r²SCAN+rVV10 run on pseudomorphic Ir film on Ag(111) finished: biaxial misfit strain (positive if stretched) (against its own fcc (111)) = 6.3 %
RPBE//rev-vdW-DF2 run on splitting of chemisorbed C2H2 into adsorbed CHC and a hydrogen adatom on Si-terminated C54-type TiSi2(111) (remark: not checked against measurements) finished: reaction energy (each species adsorbed separately) = 0.86 eV
r²SCAN+rVV10 run on initially bare Si0.5Ge0.5(100), with buckled dimers (p(2×2)), after adsorbing 4.9 HCl per nm², 1.23 nm² cell (remark: a rebuilt layer, which a real surface needn't reach; one random arrangement of the alloy; this method missed its lab check on level shifts) finished: shift of the vacuum level from the unmodified surface (against the potential deep in the slab) = 0.29 eV
optB88-vdW//rev-vdW-DF2 run on the reaction CHCHCHC* → CHCHC* + CH* on Si-terminated Mo3Si(110) (remark: the same calculation in rev-vdW-DF2 missed its lab check) finished: activation barrier from the adsorbed reactant = 1.42 eV
r²SCAN run on Ta5B6 (tantalum boride) (space group No. 65), axes a < c < b finished: lattice constant a = 3.143 Å, lattice constant b = 22.651 Å, lattice constant c = 3.286 Å [lab value: a = 3.139, b = 22.602, c = 3.289 Å (diffraction, on the paper's own axes)]
B2GP-PLYP-D3(BJ)//ωB97X-D3(BJ) run on gas-phase ion-pair formation e⁻ + HfCl2(NMe2)2 → HfCl2(NMe2)⁺ + NMe2⁻ + e⁻ (remark: not checked against measurements) finished: thermochemical threshold energy at 0 K = 10.55 eV
transition-state theory on RPBE//r²SCAN+rVV10 run on otherwise H-passivated Si(001)-2×1 surface with rebonded SB steps, reaction SiH4(g) → SiH3* + H* (dissociative adsorption) at the two atoms of the upper terrace's last dimer (bare Si and bare Si), 4.73 nm² cell (remark: r2SCAN+rVV10 missed its lab check on barriers) finished: log10 of the rate of crossing the barrier in s⁻¹ (from the gas at 1 Torr, per free site, 400 °C) = 0.0, log10 of the rate of crossing the barrier in s⁻¹ (from the gas at 1 Torr, per free site, 600 °C) = 0.6, log10 of the rate of crossing the barrier in s⁻¹ (from the gas at 1 Torr, per free site, 800 °C) = 1.1, log10 of the rate of crossing the barrier in s⁻¹ (from the gas at 1 Torr, per free site, 1000 °C) = 1.5
HSE06 on r²SCAN geometries run on amorphous oxide of In and Zn in the atomic ratio 1:1, O atom (bonded to 4 In; 3.91 Å from the defect) at interstitial H (charge +1; as a hydroxyl; nearest metals Zn at 2.3 Å, Zn at 2.5 Å, In at 2.6 Å, Zn at 2.9 Å and In at 2.9 Å) (remark: such values missed their lab check; a learned potential made the glass) finished: quadrupole coupling C_Q of ¹⁷O = -2.14 MHz
B2GP-PLYP-D3(BJ)//ωB97X-D3(BJ) run on the gas-phase dissociative ionization e⁻ + C2H3Cl → CHClCH + H⁺ + 2 e⁻, parent molecule: chloroethylene (remark: this method's mean absolute error is over its lab check's limit) finished: thermochemical threshold energy at 0 K = 18.30 eV
B2GP-PLYP-D3(BJ)//ωB97X-D3(BJ) run on gas-phase EI fragmentation of Sn(allyl) giving Sn⁺ + allyl• + 2e⁻ (remark: not checked against measurements) finished: thermochemical threshold energy at 0 K = 9.17 eV
r²SCAN+rVV10 run on yttrium and cerium co-doped monoclinic Hf0.5Zr0.5O2 (P21/c) on 6.25% and 3.12% of cation sites respectively, with 1.56% of O sites vacant for charge compensation, stress-free, one quasi-random Zr15Hf14Y2CeO63 cell (remark: not checked against measurements) finished: energy relative to the polar Pca21 phase = -19.5 meV per formula unit
harmonic transition-state theory on RPBE//rev-vdW-DF2 run on surface reaction MoO2Cl2(ads) + B(ads) → MoO2Cl(ads) + BCl(ads) on Mo(110) finished: log10 of the forward rate constant in s⁻¹ (200 °C, per site at unit coverages) = 2.9, log10 of the forward rate constant in s⁻¹ (300 °C, per site at unit coverages) = 4.6, log10 of the forward rate constant in s⁻¹ (400 °C, per site at unit coverages) = 5.9, log10 of the backward rate constant in s⁻¹ (300 °C, per site at unit coverages) = 3.3
DD-PBE0 run on nitrogen incorporated in place of oxygen in an amorphous oxide of In, Ga and Zn in the atomic ratio 4:1:1, at an O site originally bonded to In at 2.14 Å, In at 2.18 Å, In at 2.24 Å, In at 2.40 Å, Fermi level at the conduction band minimum, against ½N2 and ½O2 (remark: a learned potential made the glass; not checked against measurements, and a related check on crystals missed; a single hole may be bound too weakly; one site in one model) finished: formation energy (charge 0) = 4.82 eV
HSE06-D3(BJ)//r²SCAN+rVV10 run on amorphous SiO2 surface with an OH density of 4.1 nm⁻², etch step (*O)SiF3 + H2O(g) → *OH + SiF3(OH)(g) (H2O breaking the last Si-O back bond; once the site has reacted with 1 HF), at a site where one Si atom starts bonded to F at 1.56, F at 1.57, F at 1.57, O at 1.59 Å, 1.45 nm² cell (remark: r2SCAN+rVV10 missed its lab check on barriers; a higher saddle may lie on the way; one patch of a glass that a learned potential made; one site of one small amorphous model; the surface is metastable, as it has a lower form) finished: activation barrier (from the adsorbed state) = 1.23 eV, transition-state energy (relative to the separated reactants) = 0.45 eV, reverse barrier (from the adsorbed products) = 1.09 eV
RPBE//rev-vdW-DF2 run on elementary step RuH2* + * → RuH* + H* on Ru(0001) (remark: this method puts whole depositions too far uphill) finished: reaction energy (each species adsorbed separately) = -0.15 eV
r²SCAN+rVV10 run on clean NiSi(010) surface (indexed in Pnma with b as the shortest axis), Cl atom (in Cl3Ta; bonded to Ta, and to Ni of the surface; one of 2 alike) of reacted TaCl5 (split into Cl3Ta (on Ni and Si) and 2 × Cl (on Si)), coverage 0.89 per nm² (remark: the thin slab distorts; the surface is metastable, as it has a lower form; other products may be lower) finished: bond length Cl-Ta = 2.36 Å, bond length Cl-Ni (to the surface) = 2.40 Å, height above the adsorbate-free surface's top heavy atom = 2.6 Å
r²SCAN+rVV10 run on monoclinic ZrO2(-111) ALD starting surface with 4.5 bridging hydroxyls (OH) per nm², reaction O-Hf(C5H5)(NMe2)2* + H2O → O-Hf(C5H5)(NMe2)(OH)* + HNMe2 (co-reactant's ligand exchange; following O-H* + HfCp(NMe2)3 → O-Hf(C5H5)(NMe2)2* + HNMe2; the grafted Hf is bonded to two O of the surface), 1.33 nm² cell finished: H-N distance at the transition state (a bond that the reaction forms) = 1.53 Å, Hf-O distance at the transition state (a bond that the reaction forms) = 2.40 Å, O-H distance at the transition state (a bond that the reaction breaks) = 1.08 Å, Hf-N distance at the transition state (a bond that the reaction breaks) = 2.25 Å, lower bound on the transition state's imaginary frequency = 202 cm-1
B2GP-PLYP-D3(BJ)//ωB97X-D3(BJ) run on the gas-phase dissociation Ga(hfac) → Ga + hfac, hfac: hexafluoroacetylacetonato (remark: not checked against measurements) finished: bond dissociation energy at 0 K = 4.83 eV
r²SCAN-D4//ωB97X-D3(BJ) run on gaseous NO⁻, triplet, anion of: nitric oxide (remark: the singlet is spin-contaminated, so the true gap is probably about twice this) finished: electronic energy of the singlet relative to the triplet = 0.38 eV
r²SCAN+rVV10 run on amorphous TiO2, reaction Ti-O + NH3 → Ti-NH2 + H-O of one molecule with one Ti-O bond, at one 1.82 Å bond picked as typical, with the attacked Ti bonded to 5 O, and the leaving O to 2 Ti at an angle of 146° to the bond, at the transition state (remark: a learned potential made the glass; other bonds change too; the attacked bond doesn't fully break) finished: Bader charge of the attacked Ti = 2.29 e, Bader charge of the leaving O = -1.22 e, Bader charge of the molecule's N = -1.33 e, Bader charge of the transferred H = 0.57 e
ωB97M-V/SMD//B3LYP-D4 with 12 explicit outer waters and a learned potential's vibrations run on aqueous conversion of [Ag(NH2OH)(H2O)2]⁺ (trigonal planar, singlet, ligand bound by 1 amine N, protonated at O on N) to [Ag(NH2OH)(H2O)]⁺ (linear, singlet, ligand bound by 1 amine N, protonated at O on N), balanced by liquid water; ligand, in any protonation state: hydroxylamine (remark: not checked against measurements; unsure by about 10 kJ/mol) finished: standard Gibbs energy change at 25 °C = 24.0 kJ/mol
optB88-vdW//r²SCAN+rVV10 run on model ruthenium native oxide, disordered RuO2 on Ru(0001), OH density 3.8 per nm², reaction O-H* + Ru(EtCp)2 → O-Ru(EtCp)* + EtCpH (Ru(EtCp)2 = bis(ethylcyclopentadienyl)ruthenium) at a full inhibitor layer of (dimethylamino)trimethylsilane (bound by SiMe3(NMe2) + H* → SiC3H9* + C2H7N; 2.5 per nm²), less one molecule per cell,, 1.57 nm² cell (remark: not checked against measurements; an unconfirmed saddle; its electronic state is in doubt; one patch of a glass that a learned potential made) finished: transition-state energy (relative to the separated reactants) = 1.27 eV, activation barrier (from the adsorbed state) = 2.36 eV, shift of the transition-state energy by the inhibitor (inhibited less uninhibited surface, each at its best site) = 1.17 eV
B2GP-PLYP-D3(BJ)//ωB97X-D3(BJ) run on gas-phase dissociative ionization e⁻ + Mo(EtCp)(CO)(NO) → Mo(EtCp)(CO)⁺ + NO + 2 e⁻ (remark: not checked against measurements) finished: thermochemical threshold energy at 0 K = 10.22 eV
binary-encounter-Bethe (BEB) theory on Hartree-Fock orbitals with an ωB97M-V threshold run on gaseous O2, name: oxygen (remark: its ionization threshold is unsure) finished: peak total electron-impact ionization cross section = 2.67 Å²
transition-state theory on HSE06-D3(BJ)//r²SCAN+rVV10 run on amorphous Si3N4 with 4.3×10¹⁴ cm⁻² NH2 and 4.3×10¹⁴ cm⁻² NH, reaction [C6H4N3]* + MoCl5 → Cl* + [C6H4N3]MoCl4 at a full inhibitor layer of benzotriazole (bound by benzotriazole + NH2* → C6H4N3* + NH3; 3.4 per nm²), less one molecule per cell,, 1.16 nm² cell, gas at 10 Pa (remark: not checked against measurements; its edge-sharing tetrahedra may be unusually reactive; one patch of a glass that a learned potential made; the slab has a lower form; with estimated vibrations) finished: log10 of the net rate per site in s⁻¹, ignoring competing reactions (250 °C) = -0.3, log10 of the net rate per site in s⁻¹, ignoring competing reactions (400 °C) = -0.7, log10 of the net rate per site in s⁻¹, ignoring competing reactions (550 °C) = -0.9
ωB97X-D3(BJ) run on gaseous SbOCl2⁺, singlet, rearranged, cation of: dichlorooxoantimony finished: Hirshfeld charge on the Sb atom = 0.88 e, Hirshfeld charge on the O atom = -0.18 e, least positive Hirshfeld charge on one Cl atom = 0.02 e, most positive Hirshfeld charge on one Cl atom = 0.27 e
r²SCAN+rVV10//rev-vdW-DF2 run on W(C2H5)F_ads on tungsten (110) (remark: the same calculation in rev-vdW-DF2 missed its lab check) finished: formation energy (against W(s), CH4(g), HF(g) and H2(g)) = -0.17 eV
ωB97X-D3(BJ) run on gaseous WO2H(OiPr), name: hydrido(isopropoxo)dioxotungsten finished: zero-point energy = 3.078 eV
PBEsol + Landauer transport run on Sc in the Σ = 5 (210) symmetric tilt boundary of fcc Ir, tilt axis [001], substituting for Ir, 1.21 solute atoms per nm² (remark: the same calculation in r2SCAN missed its lab check on pure metals' clean boundaries; may not be converged) finished: specific resistance added to the clean boundary's = 0.063 fΩ m², specific resistance = 0.511 fΩ m², mean electron reflection probability = 51.3 %, Landauer conductance per area = 1.005 ×10¹⁵ S/m²
HSE06 run on cubic zinc telluride, Co_Zn (remark: this method missed its lab check) finished: highest stable charge = 0.00 e, lowest stable charge = -1 e
ωB97M-V//ωB97X-D3(BJ) run on gaseous ScH(vinyl)2, name: hydridodivinylscandium (remark: not checked against measurements) finished: vertical ionization energy = 9.32 eV, adiabatic ionization energy (the cation is rearranged) = 5.87 eV, vertical electron affinity = 0.09 eV, adiabatic electron affinity (the anion is rearranged) = 0.44 eV, anion vertical detachment energy (the anion is rearranged) = 0.81 eV
scalar-relativistic r²SCAN run on isolated neutral Ga–Tc diatomic system, lowest electronic state found finished: energy of the next electron configuration found above the lowest (0.3 Å apart) = 0.15 eV, energy of the next electron configuration found above the lowest (0.35 Å apart) = 0.11 eV, energy of the next electron configuration found above the lowest (0.4 Å apart) = 0.22 eV, energy of the next electron configuration found above the lowest (0.45 Å apart) = 0.17 eV, energy of the next electron configuration found above the lowest (1.2 Å apart) = 0.67 eV, energy of the next electron configuration found above the lowest (1.3 Å apart) = 0.28 eV